Computed values

r²SCAN predicts that ordered In0.5Ga0.5P0.5Sb0.5 (space group R3m) (uniaxial strain ∥ [11-20]: +3%) has a theoretical energy gap of 0.0 eV.
PBE0-1/3 predicts that ordered Rb2MgSn0.5Si0.5 (space group Amm2) has a theoretical energy gap of 1.3 eV.
DD-r²SCANH gives SbNO2F6 (space group Cmmm) (at 8 gigapascals) a theoretical energy gap of 9.5 eV.
HSE predicts that tetragonal SrMoO3 has a theoretical energy gap of 0.0 eV.
WC predicts that TiIn (space group P4/mmm) has a theoretical energy gap of 0.0 eV.
rSCAN gives Zr6GeSb2 (space group P-62m) (P-62m order with 50% unlike pairs) a theoretical energy gap of 0.0 eV.
When unstrained LuVO4 (I41/amd) is measured, the band gap is 3.8 eV (single crystal). DD-PBE0 predicts that zircon-type LuVO4 (space group I41/amd) (-1% uniaxial strain along [110]) has a theoretical energy gap of 4.9 eV.
DD-r²SCANH gives C6H8As2 (space group P21/c) a theoretical energy gap of 2.6 eV.
GGA-PBEsol predicts that Ca3Cu2Cd2P4 (space group P-3m1) has a theoretical energy gap of 0.2 eV.
HISS+SOC gives ordered Cd0.6Hg0.4Se0.8Te0.2 (space group R3m) a theoretical energy gap of 0.3 eV.
sX-LDA gives Na5InF8 (space group R-3m) (C2/m symmetry prior to optimization) a theoretical energy gap of 6.7 eV.
Experiment gives SiSbTe3 (R-3) a band gap of 0.6 eV (powder, optical absorption edge). OFR2 gives SiSbTe3 (space group Cm) a theoretical energy gap of 0.0 eV.
GGA-PBEsol gives Pt5Cu3 (space group R-3m) a theoretical energy gap of 0.0 eV.
r²SCAN predicts that CuPd2In2 (space group P-3m1) has a theoretical energy gap of 0.0 eV.
OFR2 predicts that Ni2PdSn2 (space group P3m1) has a theoretical energy gap of 0.0 eV.
MS0 predicts that Ag5Al2 (space group I4/mmm) (at 5 GPa) has a theoretical energy gap of 0.0 eV.